Calculated properties

rev-vdW-DF2+SOC predicts that Sn4CoMn3 (space group P4/mmm) has a magnetic moment per atom of 1.2 Bohr magnetons per atom.
DFT-PBEsol predicts that CrCa2SbO6 (space group C2/m) (120° spiral magnetic order) has a magnetic moment per atom of 0.0 Bohr magnetons per atom. When CrCa2SbO6 (P21/c) is measured, the saturation moment per atom is 0.235 μB (polycrystal, 2 K, magnetization).
DFT (r2SCAN) predicts that Ni3Co4Ru (space group C2/m) has a magnetic moment per atom of 1.3 Bohr magnetons per atom.
DFT-PBEsol predicts that GaV2O6 (space group C2/m) has a magnetic moment per atom of 0.1 Bohr magnetons per atom.
DFT-PBEsol predicts that CdSrCrSnO6 (space group F-43m) has a magnetic moment per atom of 0.2 Bohr magnetons per atom.
DFT (LDA) predicts that Ir3Ag3Co2 (space group Amm2) (lattice parameters set to Co2Ag3Cu3 values) has a magnetic moment per atom of 0.3 Bohr magnetons per atom.
DFT (r2SCAN) gives SnCuF6 (space group P-31c) a magnetic moment per atom of 0.1 Bohr magnetons per atom.
BEEF-vdW gives VMo3Se3Te5 (space group P3m1) a magnetic moment per atom of 0.1 Bohr magnetons per atom.
optB86b-vdW gives Ir2UGe2 (space group I4/mmm) ((001) plane strained biaxially by +2%) (remark: not the ground state) a magnetic moment per atom of 0.4 Bohr magnetons per atom.
DFT (r2SCAN) gives Mn2Ni3Ge (space group P63/mmc) a magnetic moment per atom of 1.5 Bohr magnetons per atom.
hybrid DFT (HSE06) gives RbFeI3 (space group P63/mmc) (spins up-up-down-down) a magnetic moment per atom of 0.0 Bohr magnetons per atom.
DFT (r2SCAN) predicts that Co5Mn3 (space group Pmm2) has a magnetic moment per atom of 2.1 Bohr magnetons per atom.